crystal  symmetry  case  functional  remark  result  expt.
Cu3N  Pm-3m  -  PET-OMAD, harmonic, on a structure that the potential relaxed and DFT didn't  without LO-TO splitting  highest optical phonon frequency at Γ 655 1/cm  Cu3N (cubic anti-ReO3, Pm-3m): highest zone-centre phonon = 629.1 cm⁻¹ (film, FTIR reflectivity and transmissivity)
potassium hexafluoroyttrate (K3YF6)  No. 14  -  B3LYP  -  computed band gap 8.7 eV  -
cubic yttrium(III) oxide  No. 206  -  RPBE  -  mean atomic volume 16 Å³/atom  volume = 14.87 Å³/atom (diffraction)
Ga3Nb5  No. 140  -  BEEF-vdW  -  lattice constant a 10.373 angstrom; cell parameter along the c axis 5.089 angstrom  a = 10.32, c = 5.06 Å (W5Si3 type)
Mg3SrSiN4  No. 88  on the r2SCAN structure  DD-RSH-CAM with spin-orbit coupling  -  computed band gap 4.4 eV  band gap = 3.9 eV
cubic zirconium tungstate  No. 198  -  GGA-PBE  -  incompressibility 90 GPa  bulk modulus = 74.5 GPa (alpha, cubic, 300 K, resonant ultrasound)
zincblende magnesium sulphide  -  -  HSEsol  -  mean atomic volume 22 Å³/atom  MgS (Fm-3m): volume = 17.61 Å³/atom (diffraction)
rock-salt niobium(IV) carbide  -  -  LAK  the same as its TO mode, since it is a metal in this method  LO phonon frequency at Γ 502 1/cm  -